Calculated properties

When RbInClBr (P4mm) is calculated with HSE06@PBE, the computed direct band gap is 3.684 eV.
When Bi3PO7 (P-1) (constrained to the Bi3SbO7 lattice) is calculated with HSE06@PBE, the computed direct band gap is 4.121 eV.
Experiment gives MgO (rock salt, Fm-3m) a band gap of 7.7 eV. When wurtzite MgO (P63mc) is calculated with PBEsol, the computed direct band gap is 3.386 eV.
We ran RPBE on Mg4SSeTe2 (P4/mmm) and found that its computed direct band gap is 1.194 eV.
We ran HSE06@PBE on HfZrO4 (Pmmn) (under biaxial strain of +1% in the (001) plane) and found that its computed direct band gap is 6.182 eV.
When Y2In3BN6 (Cm) is calculated with HSE06@PBE, the computed direct band gap is 1.285 eV.
When NbS2Cl2 (C2/m) (uniaxial ε_[001] = -3.6%, ε_⊥ = 0) is calculated with WC, the computed direct band gap is 1.271 eV.
We ran HSE06@PBE on K4OI2 (I4/mmm) (under biaxial strain of +2% in the (100) plane) and found that its computed direct band gap is 2.640 eV.
In the lab, Ga0.5In0.5P (alloy, F-43m) shows a band gap of 1.98 eV. We ran GW (G₀W₀@PBE) on CuAu-ordered InGaP2 (P-4m2) and found that its computed direct band gap is 1.613 eV.
When SrHfO3 (Pnma) is measured, the band gap is 6.1 eV (film, spectroscopic ellipsometry). We ran WC on tetragonal perovskite SrHfO3 and found that its computed direct band gap is 4.098 eV.
We ran PBEsol on InBAlN3 (P2_1) (-1.2% uniaxial deformation along [010]) and found that its computed direct band gap is 2.513 eV.
We ran PBE0@PBE on HgBe3S3Se (P3m1) and found that its computed direct band gap is 2.876 eV.
We ran GW (G₀W₀@LDA) on ScBN2 (P3m1) and found that its computed direct band gap is 3.110 eV.
We ran HSE06 on wurtzite SiGe (P6_3mc) (uniaxial ε_[1-100] = -2.25%, ε_⊥ = 0) and found that its computed direct band gap is 1.209 eV.
We ran r2SCAN on HfTiO4 (P4/nbm) (initial Pban structure) and found that its computed direct band gap is 3.598 eV.
When GeSi2N4 (P2_1/m) (under biaxial strain of -1.2% in the (001) plane) is calculated with GFN1-xTB (tight binding), the computed direct band gap is 3.981 eV.
We ran HSE06@PBE on Y3BAs4 (P3m1) (pressure: 8 GPa) and found that its computed direct band gap is 0.897 eV.
We ran HSE06@PBE on SnGe3Te4 (C2/m) and found that its computed direct band gap is 0.343 eV.
As measured, Ge2SSe (alloy, Pnma) has a smallest direct gap of 1.38 eV (polarised absorption and photoreflectance). We ran LDA on Ge2SSe (Pmn2_1) and found that its computed direct band gap is 0.841 eV.
When W2Mo2S3Se5 (P3m1) (at 2 GPa) is calculated with PBE+D3(BJ), the computed direct band gap is 1.296 eV.
When LaYAl2O6 (R32) (under biaxial strain of -2% in the (0001) plane) is calculated with PBE, the computed direct band gap is 4.536 eV.
When double perovskite Ca3WO6 ((001) plane strained biaxially by +1.6%, remaining dimensions unchanged) is calculated with HSE06@PBE, the computed direct band gap is 5.066 eV.
When GaAlN2 (C2) is calculated with rSCAN, the computed direct band gap is 2.731 eV.
We ran GW (G₀W₀@PBE) on MgZnSe2 (P3m1) (+2.25% uniaxial strain along [0001]) and found that its computed direct band gap is 2.802 eV.